Simulation summary

wurtzite InSb by r2SCAN+rVV10 (remark: without LO-TO splitting) -> highest-frequency Γ mode without LO–TO splitting 179 cm-1 [expt.: InSb (zinc blende, F-43m): highest zone-centre phonon 180 cm⁻¹ (Raman spectroscopy)]
K2SbF5 (Cmcm) by r2SCAN (remark: has imaginary modes; without LO-TO splitting) -> highest-frequency Γ mode without LO–TO splitting 552 cm-1
MnCu<sub>2</sub>TeO<sub>6</sub> (R3, no. 146) by r2SCAN+U (remark: has imaginary modes; without LO-TO splitting) -> highest-frequency Γ mode without LO–TO splitting 637 cm-1
MoCl<sub>3</sub> (P-31c, no. 163) by r2SCAN+U+rVV10 (remark: without LO-TO splitting) -> highest-frequency Γ mode without LO–TO splitting 344 cm-1